Simulation summary

SCAN run on vanadium aluminum carbide MAX phase (P63/mmc) finished: computed VBM–CBM gap = 0.00 eV [experimental value: band gap 0 eV (MAX phase, a metal, no gap)]
PBEsol run on Ti4Si3O (Cmmm) finished: mean atomic volume = 14.4 Å³/atom
PBEsol+D3(BJ) run on CsHg2InTe4 (I222) (remark: doubtful: it relaxed to a cell whose proportions differ from the given one's by over 8%) finished: electron effective mass = 0.21 m_e
MACE-MPA-0 (machine-learned potential) run on Pb3GeSn2 (P3m1) finished: K_0 = 30 GPa
PBEsol run on HfPdCo (I4mm) finished: computed VBM–CBM gap = 0.00 eV
r2SCAN run on RhPt5 (P4/mmm), (001) plane strained biaxially by +3% finished: density of states within about 0.2 eV of the Fermi energy = 1.776 states/eV per atom, half-trace of the in-plane stress tensor (compression negative) = 6.214 GPa
PET-OMat-S (machine-learned potential) run on Cr2Fe (Cmcm) finished: mean atomic volume = 11.4 Å³/atom
HSE06+D3 run on Y2CBrCl (Cm), ordered, space group Cm finished: energy relative to the P1 ordering = -0.018 meV atom⁻¹
PET-MAD-S 1.6 (machine-learned potential) run on Cs3Au2I (C2/c) finished: formation energy per atom = -0.82 eV/atom
PBEsol run on CrPd2PtNi4 (P4/mmm) (remark: not the ground state; doubtful) finished: magnetocrystalline anisotropy per atom (positive favours an easy axis over an easy plane) = 0.107 meV atom⁻¹, magneto-crystalline anisotropy energy (MAE) per volume (positive values favour an easy axis) = 1.398 MJ/m³
r2SCAN run on Cd4Zn2Se5Te (P3m1) finished: lattice parameter a = 4.265 Å, unit-cell parameter c = 21.19 Å, D_calc = 5.487 g/cc, average nearest-neighbor distance = 2.597 Å
PET-OMat-S (machine-learned potential) run on MgPd4Pt4 (I4/mmm) finished: C44 = 67.63 GPa, Poisson's ratio (Voigt–Reuss–Hill average) = 0.357, speed of sound (longitudinal, polycrystalline) = 4.176 km s⁻¹, transverse wave speed c_T in a polycrystalline solid = 1.969 km s⁻¹, θ_D from elastic constants = 264.8 K
HSE06 run on Ag5Mn2Sb (I4mm) finished: computed VBM–CBM gap = 0.00 eV
r2SCAN run on ZrNi2Sn (P63/mmc), in the ZrNi2Ge lattice finished: density of states within about 0.2 eV of the Fermi energy = 0.694 states/eV per atom
MACE-MPA-0+D3(BJ) (machine-learned potential) run on CH3F2NOS (P-1), (100) plane strained biaxially by +1% (remark: doubtful: it relaxed to a cell whose proportions differ from the given one's by over 8%) finished: E(ε) − E(0) = 0.180 meV atom⁻¹, half-trace of the in-plane stress tensor (compression negative) = 0.234 GPa
RS-DDH run on C10H16O5 (P1), P = 2 GPa finished: computed direct band gap = 9.372 eV
rVV10 run on CO2 (carbon dioxide) (P42/mnm), P = 2 GPa (remark: without LO-TO splitting) finished: highest optical phonon frequency at Γ = 2279 1/cm [experimental value: CO2 (alpha-CO2 (cubic), Pa-3): highest zone-centre phonon 2344 cm⁻¹ (film, 65 K, infrared transmission spectroscopy)]
HSE06 run on NbC (P-6m2) finished: C13 = 136.3 GPa, C33 = 775.2 GPa, C44 = 34.11 GPa, Poisson's ratio (Voigt–Reuss–Hill average) = 0.347 [experimental value: NbC (cubic, Fm-3m): Poisson's ratio 0.22 (293 K)]
r2SCAN run on Zr3GeO8 (I-42m), P = 4.5 GPa finished: hole effective mass (harmonic mean over directions) = 1.954 m_e
HSE06 run on Ag2CdSiS2Se2 (C2), +1.6% uniaxial deformation along [010], cell otherwise fixed finished: computed VBM–CBM gap = 1.68 eV
PBEsol run on TaRuCoGa (P-42m) finished: net magnetization = 0.20 μ_B/atom
r2SCAN run on Fe5Co3NiPd (Cm), +1.5% uniaxial strain along [010] finished: computed VBM–CBM gap = 0.00 eV
B3LYP run on anatase titania (I41/amd), (001) plane strained biaxially by -1% finished: computed direct band gap = 4.412 eV [experimental value: unstrained TiO2 (anatase, I41/amd): smallest direct gap 3.5 eV]
MACE-MPA-0 (machine-learned potential) run on Ta3V2Mo4 (P-3m1) finished: frequency of the lowest Γ-point optical mode (negative values denote imaginary frequencies) = 99.45 1/cm
HSE06 run on Ba2ScBiHf2O9 (Cmmm) finished: formation energy per atom = -3.07 eV/atom
r2SCAN run on Na2HgSiSSe3 (Cm) (remark: doubtful) finished: hole effective mass (harmonic mean over directions) = 0.955 m_e
r2SCAN run on Ta5Sn3 (I4/mcm) (remark: doubtful: the average over energy may be far from the value at the Fermi level itself, and can even change the other way) finished: density of states within about 0.4 eV of the Fermi energy = 0.514 states/eV per atom
HSE06 run on Bi4As3Se (Pm) (remark: without LO-TO splitting) finished: highest optical phonon frequency at Γ = 180 1/cm
rev-vdW-DF2 run on Zr2TiS2Se4 (P3m1) finished: density of states within about 0.2 eV of the Fermi energy = 0.163 states/eV per atom
MVS run on Ni2AuZn (P4/mmm), P = 5 GPa finished: density of states within about 0.2 eV of the Fermi energy = 0.809 states/eV per atom, average Fermi velocity = 2.999 10⁵ m/s, near-E_F spin polarization = -72.68 %, highest spin magnetic moment among all atomic sites = 0.339 μ_B
PBEsol run on PdSn3 (Cmce), (100) plane strained biaxially by +3% finished: density of states within about 0.4 eV of the Fermi energy = 0.384 states/eV per atom, half-trace of the in-plane stress tensor (compression negative) = 4.253 GPa
r2SCAN run on FeCo4Ga3 (R-3m) finished: density of states within about 0.2 eV of the Fermi energy = 0.453 states/eV per atom, near-E_F spin polarization = 8.68 %, highest spin magnetic moment among all atomic sites = 2.954 μ_B